Crystal  Space group  System  expt.  Method  Remark  Electron work function [eV]
ThCr2Si2-type ScCo2Si2  -  (100) surface plane, film thickness 7.5 Å  -  PBE  -  4.5
fcc Ir  Fm-3m  (111) surface, 8.9 Å film  work function 5.76 eV (fcc, single crystal, (111) face, field emission retarding potential)  BLYP  -  5.2
fcc Au  -  (111) surface plane, film thickness 14.2 Å  work function 5.31 eV ((111) face)  PBE  -  5.2
WTiO4  Cmmm  (010) surface, 3.4 Å film  -  r2SCAN  -  4.6
β-MoSi2  -  (0001) surface plane, film thickness 13.1 Å  MoSi2 (I4/mmm): work function 4.73 eV  r2SCAN  -  4.1
Pt4Pd  C2/m  (100) surface plane, film thickness 4.0 Å  -  PW91  -  5.6
CrSb  -  slab cut parallel to the (10-10) plane, thickness of about 10 Å, with substitution of the outermost Sb by Ge  -  PBE  -  4.5
hexagonal close-packed Lu  -  (11-20) surface plane, film thickness 8.6 Å  Lu (P63/mmc): work function 3.3 eV (experimental value quoted from Michaelson's 1977 compilation)  PBEsol  -  3.2
ordered RuGe0.5Si0.5  P4/mmm  (110) surface plane, film thickness 4.2 Å  -  r2SCAN  -  4.8
LiPt2Sn  P6_3/mmc  (10-10) surface plane, film thickness 7.8 Å  -  PBE  -  4.5
HfZrC2  R-3m  (11-20) surface, 8.2 Å film  -  PBEsol  -  3.7
GeSi2C2Sn  I-4m2  (100) surface plane, film thickness 5.2 Å  -  r2SCAN  -  5.1
Cd  -  slab cut parallel to the (111) plane, with a thickness of about 13 Å  -  rSCAN  -  4.2
ZrCuSi2  P4/nmm  (100) surface plane, film thickness 3.7 Å  -  r2SCAN  -  4.6
FeNi6  C2/m  (100) surface plane, film thickness 8.2 Å  -  PBE  -  4.7
NbMoCr2N2  P4mm  (110) surface plane, film thickness 4.2 Å  -  LDA  doubtful  4.1
TaMo  Pm-3m  (110) surface plane, film thickness 13.6 Å  -  PBE  -  4.7
VMoN2  P6_3/mmc  (10-10) surface plane, film thickness 7.3 Å  -  PBE  -  4.5
Co2NiSi6  P-3m1  (10-10) surface plane, film thickness 13.1 Å  -  PBE  -  4.9
θ-TaN  -  (11-20) surface plane, film thickness 8.8 Å  TaN (phase not stated): work function 4.3 eV (film, approximate, gate metal)  PW91  -  4.1
MoPt  -  (001) film, about 10 Å thick ({10-10} on the underlying hexagonal axes)  -  optB86b-vdW  -  5.3
ordered Ta0.5Nb0.5S2  Cm  ultrathin sheet, thickness of 2 layers  -  PBE  -  6.1
NiAl  R-3m  (11-20) surface plane, film thickness 8.2 Å  NiAl (Pm-3m): work function 4.8 eV (single crystal, (110) face)  optB88-vdW  -  4.5
hexagonal FeTe  -  (11-20) surface plane, film thickness 6.0 Å  FeTe (P4/nmm): work function 4.43 eV (film, 10 layers, (001) face, UPS)  LDA  -  4.8